Calculated properties

Compound, Symmetry, System, Theory, V/N [Å3/atom], experimental value
Sr2IrNbO6, "C2/m, No. 12", -, r2SCAN, 13, -
ordered In0.5Al0.5N, "Pna21, No. 33", -, HSEsol, 12, -
Y7Pt2Se2, "Imm2, No. 44", -, r2SCAN, 26, -
HfTaC2, "R-3m, No. 166", -, r2SCAN, 12, -
KLaCuTe4, "P4/nmm, No. 129", -, r2SCAN+rVV10, 30, -
HfBi, Cmcm, -, r2SCAN, 25, -
InAsTe3, "R3m, No. 160", -, r2SCAN, 34, -
Re2Fe7, "P-3m1, No. 164", -, r2SCAN, 12, -
Cu2ZnGeTeSe3, Cm, -, r2SCAN+rVV10, 23, -
FeAg24Sn7, "Imm2, No. 44", -, LDA, 17, -
Sr15Ta15BO45, "C2/m, No. 12", no spin, r2SCAN, 13, -
Mg2CdSe3, "Cc, No. 9", -, r2SCAN, 27, -
ScNiSn, Pnma, -, r2SCAN+rVV10, 18, volume = 18.03 Å³/atom (diffraction)
Ba3LaV3O12, "Cm, No. 8", -, r2SCAN+rVV10, 15, -
Sr5W3O14, Cc, -, HSE06, 14, -
YAlC, "Cmcm, No. 63", -, vdW-DF3-opt2, 18, -
Ca2Rh2Sb, "C2/c, No. 15", -, r2SCAN+rVV10, 22, -
TiFe6Ga6, "Immm, No. 71", -, r2SCAN, 14, -
DyCuW2O8, "P2/c, No. 13", -, r2SCAN, 12, -
Y2SnSb, "Cmcm, No. 63", -, r2SCAN+rVV10, 28, -
CdCl2, "R-3m, No. 166", no spin, r2SCAN+rVV10, 25, CdCl2 (R-3m): volume = 24.94 Å³/atom (diffraction)
ZrTa3N6, "Ia-3, No. 206", -, r2SCAN, 12, -
Zr14Te13, "P-6m2, No. 187", no spin, r2SCAN, 24, -
Pr12Ni6Ga, Im-3, -, r2SCAN, 27, -
MgAl2Se2S2, "R-3m, No. 166", -, r2SCAN, 23, -
NaSrBr3, "R-3, No. 148", -, r2SCAN, 34, -
Pb3Bi2Se6, "R-3m, No. 166", -, optB86b-vdW, 29, -
Rb3CoF6, "Fm-3m, No. 225", -, r2SCAN+rVV10, 17, -
Li2MoO4, "R-3, No. 148", -, r2SCAN, 13, "volume = 13.49 Å³/atom (150 K, diffraction)"
Hf15VO32, "P1, No. 1", -, r2SCAN, 11, -
pabstite (BaSnSi3O9), -, -, HSE06, 14, volume = 13.77 Å³/atom (diffraction)
AgGaTeSe, Cc, -, r2SCAN, 28, -